Simulation summary

Within PET-OMAD-S+D3(BJ) (machine-learned potential), CaAl2Se4 (space group I-4) is found to have a bulk modulus B of 36 GPa.

cubic Li3Sb (uniaxial strain ε = +0.8% along [110]) was studied in PBEsol, where its bulk modulus B equals 33 GPa.

Within PBEsol, layered LiRhO2 is found to have a bulk modulus B of 131 GPa.

Within PET-OMAD-S (machine-learned potential), GaAl2NAs2 (space group I-4m2) is found to have a bulk modulus B of 91 GPa.

zhangpeishanite (BaFCl) (P = 3 GPa) was studied in PET-OMAD-S (machine-learned potential), where its bulk modulus B equals 60 GPa. As measured, BaFCl (P4/nmm) at ambient pressure has a bulk modulus of 62 GPa.

Al3Pt (space group Pm-3n) was studied in PBEsol, where its bulk modulus B equals 137 GPa.

ordered Nb0.5Ta0.5N (space group P-3m1) was studied in MACE-MPA-0 (machine-learned potential), where its bulk modulus B equals 394 GPa.

ordered Hf0.75Zr0.25NiSn (space group P-43m) was studied in PET-OMAD-S (machine-learned potential), where its bulk modulus B equals 125 GPa.

ordered Sc0.5In0.5N (space group P4/mmm) (applied [001]–[110] shear of +3.6%) was studied in PBEsol, where its bulk modulus B equals 195 GPa.

antiperovskite Ti3InC (space group Pm-3m) was studied in PET-OMAD-S (machine-learned potential), where its bulk modulus B equals 147 GPa.

Ca2Sb (space group I4/mmm) was studied in PBEsol, where its bulk modulus B equals 38 GPa.

Within LDA, stishovite (SiO2) (P = 16 GPa) is found to have a bulk modulus B of 386 GPa. When SiO2 (rutile type, P42/mnm) at ambient pressure is measured, the bulk modulus is 306 GPa (single crystal, Brillouin scattering).

InBPSb (space group R3m) was studied in PBEsol, where its bulk modulus B equals 77 GPa.

Within PET-OMAD-S (machine-learned potential), B2 MgTl (space group Pm-3m) is found to have a bulk modulus B of 38 GPa.

Within PBEsol, ordered Hg0.5Zn0.5S0.5Se0.5 (space group P3m1) is found to have a bulk modulus B of 59 GPa.

Within LDA, B2 CoAl (space group Pm-3m) is found to have a bulk modulus B of 207 GPa. In experiments on it, the bulk modulus is 162 GPa.